| formula | space group | system | theory | remark | E_vac − E_CBM [eV] | expt. |
|---|---|---|---|---|---|---|
| GaGeTe | R-3m | 2D sheet, 1 ML | HSE06 hybrid DFT | - | 3.8 | - |
| (010) Ge2BiSbTe5 surface | Cm | 12.3 Å thick film | HSE06@PBE | doubtful: differences from other cells or methods may come from unequal k-meshes, smearings or other settings | 3.9 | - |
| (11-20) ordered Mg0.5Zn0.5O surface | P3m1 | 8.2 Å thick film | PBEsol+D3 | - | 3.4 | - |
| (001) tetragonal InLiO2 surface | - | 7.1 Å thick film | HSE06@PBE | - | 4.2 | - |
| In3GaN4 | R3m | (11-20) surface, 3.4 Å film | DFT (PBEsol) | - | 4.3 | - |
| Ga2Al3As5 | - | (100) film, about 8 Å thick ({110} on the underlying cubic axes) | DFT (PBE) | - | 4.0 | - |
| (100) MgSiO3 surface | C2/m | 6.3 Å thick film | PBE+D4 | - | 2.9 | - |
| (010) ordered Sn0.5Si0.5O2 surface | Cmmm | 9.7 Å thick film | DFT (PBEsol) | - | 5.7 | - |
| Hg4ZnSeTe4 | R3m | (11-20) surface, 9.0 Å film | DFT (PBEsol) | - | 4.3 | - |
| 4H-SnS2 | P63mc | 2D sheet, 5 monolayers | PBE+D3 | doubtful | 5.4 | SnS2 (P-3m1): electron affinity 4.16 eV (single crystal, 300 K, slight surface contamination, possible band bending, XPS and IPES) |
| (010) Ga2AlInP4 surface | Cm | 5.9 Å thick film | DFT (PBEsol) | - | 4.5 | - |
| (0001) InScO3 surface | R-3 | 14.5 Å thick film | DFT (PBE) | - | 3.3 | - |
| MoW2S5Se | - | neutral vacancy on the S sublattice (site 3 of 5) in a sheet, calculated in a cell of 27 atoms | r2SCAN meta-GGA | doubtful | 4.8 | - |
| stishovite (SiO2) | - | (001) surface, 6.7 Å thick film | r2SCAN+D3(BJ) | - | 3.8 | SiO2 (amorphous): electron affinity 0.9 eV (300 K, approximate) |
| W4SSe7 | Cm | sheet, 2 layers | rev-vdW-DF2 | doubtful | 3.8 | - |
| Si2Ge2H | - | 2D sheet, F-terminated in place of the outermost H | DFT (PBE) | - | 6.4 | - |
| SnGe | Imm2 | (010) surface, 7.2 Å film, hydrogen-capped | DFT (PBEsol) | - | 4.5 | - |
| wurtzite InN | P63mc | (10-10) surface, 9.3 Å film | DFT (PBE) | - | 4.8 | InN (P63mc): electron affinity 5.8 eV (approximate value) |
| CdZnPF | P-6m2 | (11-20) surface, 4.0 Å film | DFT-LDA | - | 4.2 | - |
| WSSe | Cm | 2D sheet, 3 monolayers | HSE06@PBE | doubtful | 3.6 | - |
| (111) diamond cubic Si surface | Fd-3m | H-terminated 15.8 Å slab | DFT (PBE) | - | 3.8 | - |
| hexagonal diamond (C) | - | (0001) surface, H-terminated 10.4 Å slab | HSE06@PBE | - | 0.7 | - |
| Ge4H | - | 2D sheet | rSCAN | - | 4.0 | - |
| brookite TiO2 | Pbca | (010) surface, 4.6 Å film | DFT-LDA | - | 5.1 | TiO2 (rutile, P42/mnm): electron affinity 4 eV |
| ZrHf2S6 | P-31m | 2D sheet, 4 monolayers | HSE06@PBE | - | 4.9 | - |
| SrFI | - | 2D sheet | PBE0@PBE | - | 1.3 | - |
| (11-20) alpha-NaFeO2-type HfSrN2 surface | R-3m | 4.9 Å thick film | PW91 | - | 1.9 | - |
| CdTe | - | (110) film, about 14 Å thick, with Se for the outermost Te | MS2 | - | 4.2 | - |
| hexagonal MoTe2 | - | 2D sheet, 4 monolayers | rev-vdW-DF2 | - | 4.2 | MoTe2 (P63/mmc): electron affinity 4.14 eV (film, 5.6 nm, UPS valence edge combined with the Tauc gap) |
| (001) Li4NH surface | I41/a | 4.9 Å thick film | DFT (PBEsol) | - | 1.4 | - |
| MoS2 | - | 2D sheet | DFT (PBEsol) | - | 4.2 | - |
| (11-20) Bi2SnZn surface | R3m | 4.6 Å thick film | PBE+D3(BJ) | - | 3.9 | - |